Calculated properties

RhNi₇ (Fm3̄m) (ε_biax = -0.8% in the (001) plane) was studied in LDA, where its density of states within about 0.2 eV of the Fermi level equals 1.761 states/eV per atom, its spin polarisation near the Fermi level equals -50.71 %, its largest spin moment on one atom equals 0.750 μB, its magnetocrystalline anisotropy (positive for an easy axis) equals -0.008 meV/atom, its magnetocrystalline anisotropy per volume (positive for an easy axis) equals -0.128 MJ/m³ and its orbital moment of the most magnetic element equals 0.043 μB. Within HSE06, K₂MnGeF₆ (R3̄) (ε_biax = +1% in the (0001) plane) is found to have a strain normal to the (0001) plane of -1.104 %. Cu₃TeS₃F (R3m) was studied in TASK, where its computed smallest direct gap equals 1.077 eV. Within r²SCAN, MnFe7 (I4/mmm) is found to have a net moment of 2.06 μB/atom. MoRu2B4 (Immm) was studied in GGA-PBEsol, where its density of states within about 0.2 eV of the Fermi level equals 0.471 states/eV per atom. MoTa₂Se₃Te₃ (P3m1) was studied in LDA+SOC, where its density of states within about 0.2 eV of the Fermi level equals 0.555 states/eV per atom. CaMg₅AlGa (C2/c) was studied in LDA, where its energy of formation equals -0.12 eV/atom. Mg4HgPbSe4Te2 (Cm) was studied in r²SCAN, where its mean electron mass equals 0.26 m_e. Within GFN1-xTB (tight binding), AgCu₂Cl₄ (P4̄2m) is found to have a lowest optical phonon at the zone centre (negative if imaginary) of 51.85 cm⁻¹. Within GGA-PBEsol, lanthanum ferrite (P4/mbm) (remark: doubtful) is found to have an energy of formation of -2.49 eV/atom. In experiments on LaFeO3 (Pnma), the formation enthalpy is -1351 kJ/mol (compiled experimental thermochemistry). VSnPtS₆ (P3m1) was studied in HSE12s, where its largest spin moment on one atom equals 1.223 μB. RbSbF₄ (C2) (keeping the CsSbF₄ lattice) was studied in r²SCAN, where its mean electron mass equals 1.50 m_e.